DFT results

With r2SCAN50, we obtain for Mg replacing In (site 4 of 6) in As6 Ga1 In6 P1 [Imm2] (1/12 substitution) (remark: doubtful) a net spin magnetisation per cell of 0.000 Bohr magnetons and a largest local spin magnetic moment μ_spin of 0.000 Bohr magnetons.
With PBEsol, we obtain for Co4 Cu1 [I4/m] a magnetic moment per atom of 1.3 μB/atom.
With LDA, we obtain for Cd2 S1 Se1 [P4̄m2] (remark: doubtful) a mean clamped-ion dielectric constant of 8.753 and a long-wavelength index of refraction (isotropic average) of 2.959. Experiment gives Cd2 S1 Se1 (alloy, P63mc) a refractive index of 2.35 (film, transmission).
Calculations on a (101̄0)-oriented surface of Ag1 Ga1 In2 Sc4 [R3̄m] (slab thickness = 7.0 Å) with PET-OMAD-S (machine-learned potential) yield a surface energy of 1.3 J/m2.
Calculations on a neutral vanadium antisite on the Cr site in Cr1 V5 [Cmmm] (supercell size: 24 atoms, chemical potential limit: Cr-rich) with LDA (remark: doubtful: it includes the strain energy of another functional's geometry) yield a formation energy E_f of 0.0 eV.
With optB88-vdW, we obtain for Zr replacing Hf in Cr3 Hf2 Si1 [P6₃/mmc] (1/12 substitution) an electronic DOS in a window of about ±0.4 eV centered on the Fermi energy of 0.909 states/eV per atom.
With r2SCAN+rVV10, we obtain for Al3 Cu2 Ni1 Zr3 [P31m] an electronic DOS in a window of about ±0.4 eV centered on the Fermi energy of 0.516 states/eV per atom.
With r2SCAN, we obtain for Zn replacing Pt in Hf2 Mo1 Pt1 [Fm3̄m] (1/8 substitution) an electronic DOS in a window of about ±0.4 eV centered on the Fermi energy of 0.398 states/eV per atom.
Calculations on Mn replacing Ni in Mg1 Ni4 Sc1 [F4̄3m] (1/16 substitution) with r2SCAN yield an electronic DOS in a window of about ±0.4 eV centered on the Fermi energy of 0.719 states/eV per atom, a spin polarization P close to the Fermi level of -10.79 %, a net spin magnetisation per cell of 5.016 Bohr magnetons and a largest local spin magnetic moment μ_spin of 3.410 Bohr magnetons.
With N12, we obtain for Ba3SrO3 [R3m] a transverse elastic wave velocity in the polycrystal of 1.606 km s⁻¹ and an elastic-constant Debye temperature T_D of 173.7 K.
Calculations on Si replacing Al (site 1 of 2) in Al4 Cu2 Ni1 Ru1 [Amm2] (1/16 substitution) with PBEsol yield an electronic DOS in a window of about ±0.4 eV centered on the Fermi energy of 0.327 states/eV per atom.
Calculations on K substituting for Ba in BaSrPt2Ga2 [P-3m1] (1 in 4) with HSE06 yield an electronic DOS in a window of about ±0.4 eV centered on the Fermi energy of 0.523 states/eV per atom.